At the r2SCAN+rVV10 level, Mn2CrF6 [P-1] shows a largest local moment of 4.17 μ_B, a spontaneous magnetization of 0.00 T and a lowest energy among non-FM spin configurations, referenced to FM of -19 meV per magnetic atom. At the r2SCAN+U level, CrSiO3 [Pnma] shows a largest altermagnetic band splitting of 0.05 eV, an average altermagnetic spin splitting of 0.007 eV and an E(lowest non-altermagnetic order) − E(lowest altermagnetic order) of 2.0 meV per magnetic atom. At the DFT-PBE level, Li2Mn3Si2O8 [P1] shows a calculated energy gap of 1.76 eV. According to HSE06, on the structure from r2SCAN0, of the electrons alone, at long wavelengths, Li2SiF6 [P312] has a n_HSE06 of 1.379 and a Δn (HSE06) of 0.013. According to DFT-r2SCAN, SrGaO(BO3) [P-6] has a V/N of 11.8 A^3/atom. As measured, SrGaO(BO3) (Pccn) has a volume of 14.18 Å³/atom (diffraction). At the DFT-HSE06 level, Li2Tl2GeTe4 [Fmm2] shows a calculated minimum direct band gap of 1.01 eV. According to DFT-r2SCAN, Ra(N3)2 [P21/m] has a V/N of 17.4 A^3/atom. According to r2SCAN+D4, SCl4 [P-1] has a net magnetization of 0.00 μB per atom. According to DFT-PBE, CaAl2Si2 [P-3m1] has a ΔE_f of -0.30 eV atom⁻¹. According to r2SCAN+U+rVV10, Mn2Mo3O8 [R3m] has a net magnetization of 0.00 μB per atom. According to r2SCAN+rVV10, BiAuS2 [R-3m] has a V/N of 21.4 A^3/atom. According to r2SCAN+U, Ca2Fe2O5 [Pnma] has a V/N of 12.4 A^3/atom. Measurements on it find a volume of 12.38 Å³/atom (diffraction).